Formula & Space group & Case & expt. & Method & Remark & Result \\
\hline
MgCdSSe & #156 & (10$\bar{1}$0) plane strained biaxially by -2.4% & - & DFT-r2SCAN & - & lowest optical phonon frequency at Γ (imaginary shown as negative) 54.64 cm^-1; mean electronic dielectric constant ε$_{∞}$ 4.909; directionally averaged long-wavelength refractive index 2.216 \\
1T-TiSe2 & P-3m1 & at 1.5 GPa & - & optB88-vdW & - & lowest optical phonon frequency at Γ (imaginary shown as negative) 135.7 cm^-1 \\
MgS2 & R-3m & started as C2/m & - & DFT-r2SCAN & - & lowest optical phonon frequency at Γ (imaginary shown as negative) 167.5 cm^-1; mean electronic dielectric constant ε$_{∞}$ 5.382; directionally averaged long-wavelength refractive index 2.320 \\
SbI3Cl8 & P-1 & - & - & r²SCAN+D3(BJ)-ATM & - & lowest optical phonon frequency at Γ (imaginary shown as negative) 40.41 cm^-1; mean electronic dielectric constant ε$_{∞}$ 4.025; directionally averaged long-wavelength refractive index 2.006 \\
SbNbO$_{4}$ & #33 & (001) plane strained biaxially by +0.5% & unstrained SbNbO4 (stibiocolumbite, Pna21): refractive index 2.3977 (at 589 nm, least principal value, natural mineral, may contain Ta) & DFT-PBEsol & - & lowest optical phonon frequency at Γ (imaginary shown as negative) 44.57 cm^-1; mean electronic dielectric constant ε$_{∞}$ 6.304; directionally averaged long-wavelength refractive index 2.511 \\
Tl3Cl2Br & P-6m2 & - & - & MACE-MPA-0 (machine-learned potential) & - & lowest optical phonon frequency at Γ (imaginary shown as negative) 19.79 cm^-1 \\
open-framework Si (Si24) & #63 & (001) plane strained biaxially by -2.25% & - & PET-OMat-S (machine-learned potential) & - & lowest optical phonon frequency at Γ (imaginary shown as negative) 55.55 cm^-1 \\
Fe$_{3}$Co$_{2}$Pt$_{7}$ & #115 & - & - & MACE-MPA-0 (machine-learned potential) & - & lowest optical phonon frequency at Γ (imaginary shown as negative) 69.10 cm^-1 \\
PtNi$_{3}$Ge$_{2}$Si$_{2}$ & #6 & - & - & PET-OMat-S (machine-learned potential) & - & lowest optical phonon frequency at Γ (imaginary shown as negative) 95.35 cm^-1 \\
Ge3Si & R3m & -1.2% biaxial strain in the (11-20) plane & - & SevenNet-0 (machine-learned potential) & - & lowest optical phonon frequency at Γ (imaginary shown as negative) 72.41 cm^-1 \\
ordered AlP$_{0.5}$Sb$_{0.5}$ & #160 & - & - & DFT-PBEsol & - & lowest optical phonon frequency at Γ (imaginary shown as negative) 69.46 cm^-1 \\
C15 NaAu$_{2}$ & - & (001) plane strained biaxially by -0.5% & - & PET-MAD-S 1.6 (machine-learned potential) & - & lowest optical phonon frequency at Γ (imaginary shown as negative) 63.80 cm^-1 \\
CsI & Fm-3m & +1.5% biaxial strain in the (001) plane & - & DFT-PBEsol & - & lowest optical phonon frequency at Γ (imaginary shown as negative) 54.22 cm^-1 \\
wurtzite InP & P63mc & - & - & DFT-PBEsol & - & lowest optical phonon frequency at Γ (imaginary shown as negative) 50.01 cm^-1 \\
alpha-MgH$_{2}$ & - & - & - & PBEsol+D3(BJ)-ATM & - & lowest optical phonon frequency at Γ (imaginary shown as negative) 184.3 cm^-1; mean electronic dielectric constant ε$_{∞}$ 4.187 \\
rock-salt CsBr & Fm-3m & -3% biaxial strain in the (001) plane & - & DFT-r2SCAN & - & lowest optical phonon frequency at Γ (imaginary shown as negative) 66.45 cm^-1 \\
RbLuSe2 & R-3m & -1.5% uniaxial strain along [0001] & - & SevenNet-0+D3(BJ) (machine-learned potential) & - & lowest optical phonon frequency at Γ (imaginary shown as negative) 68.17 cm^-1 \\
PbHgTe2 & R3m & - & - & PBE+D3(BJ) & - & lowest optical phonon frequency at Γ (imaginary shown as negative) 16.74 cm^-1 \\
cristobalite-type BPO$_{4}$ & - & - & electronic permittivity 2.7 (tetragonal I-4, single crystal, in the basal plane, 300 K, FTIR reflectivity), refractive index 1.597 (high-cristobalite type, at 589 nm, mean index), size of the birefringence 0.0052 (at 1014 nm) & DFT-PBEsol & - & lowest optical phonon frequency at Γ (imaginary shown as negative) 222.9 cm^-1; mean electronic dielectric constant ε$_{∞}$ 2.634; directionally averaged long-wavelength refractive index 1.623; birefringence n$_{∥}$ − n$_{⊥}$ relative to the optic axis 0.006 \\
SbI$_{3}$ & - & 2D slab, -0.8% equibiaxial in-plane strain & - & DFT-r2SCAN & - & lowest optical phonon frequency at Γ (imaginary shown as negative) 30.75 cm^-1 \\
RuAl2 & I4/mmm & - & - & DFT-PBEsol & - & lowest optical phonon frequency at Γ (imaginary shown as negative) 252.5 cm^-1 \\
LuDyFe$_{4}$ & #216 & - & - & MACE-MPA-0 (machine-learned potential) & - & lowest optical phonon frequency at Γ (imaginary shown as negative) 122.6 cm^-1 \\
Sb$_{2}$STe$_{2}$ & - & 2D slab & - & DFT-PBEsol & - & lowest optical phonon frequency at Γ (imaginary shown as negative) 49.88 cm^-1 \\
ScAlO$_{3}$ & #167 & - & - & DFT-r2SCAN & - & lowest optical phonon frequency at Γ (imaginary shown as negative) -202.8 cm^-1 \\
BiAs & #160 & - & - & MACE-MPA-0 (machine-learned potential) & doubtful: it relaxed to a cell whose proportions differ from the given one's by over 8% & lowest optical phonon frequency at Γ (imaginary shown as negative) 121.2 cm^-1 \\
Mg$_{2}$Cd$_{2}$S$_{3}$Se & #65 & (010) plane strained biaxially by +1% & - & PBEsol+D3(BJ) & - & lowest optical phonon frequency at Γ (imaginary shown as negative) -58.92 cm^-1 \\
chalcopyrite CdGeAs$_{2}$ & #122 & (001) plane strained biaxially by +0.75% & - & MACE-MPA-0 (machine-learned potential) & - & lowest optical phonon frequency at Γ (imaginary shown as negative) 38.50 cm^-1 \\
AsBrGa2 & R3m & +0.5% isotropic strain within the (0001) plane & - & DFT (LDA) & - & lowest optical phonon frequency at Γ (imaginary shown as negative) 36.23 cm^-1 \\
KTlBr$_{2}$ & #164 & - & - & DFT-PBEsol & - & lowest optical phonon frequency at Γ (imaginary shown as negative) 40.05 cm^-1; mean electronic dielectric constant ε$_{∞}$ 3.608; directionally averaged long-wavelength refractive index 1.899; birefringence n$_{∥}$ − n$_{⊥}$ relative to the optic axis -0.021 \\
WSSe & - & 2D slab, -1.2% equibiaxial in-plane strain & - & PET-OMAD-S (machine-learned potential) & - & lowest optical phonon frequency at Γ (imaginary shown as negative) 196.8 cm^-1 \\
CsYMoWO$_{8}$ & #156 & - & - & CHGNet 0.3.0 (machine-learned potential) & - & lowest optical phonon frequency at Γ (imaginary shown as negative) 23.98 cm^-1 \\
AuGaO$_{2}$ & #156 & - & - & SevenNet-0 (machine-learned potential) & - & lowest optical phonon frequency at Γ (imaginary shown as negative) -101.6 cm^-1 \\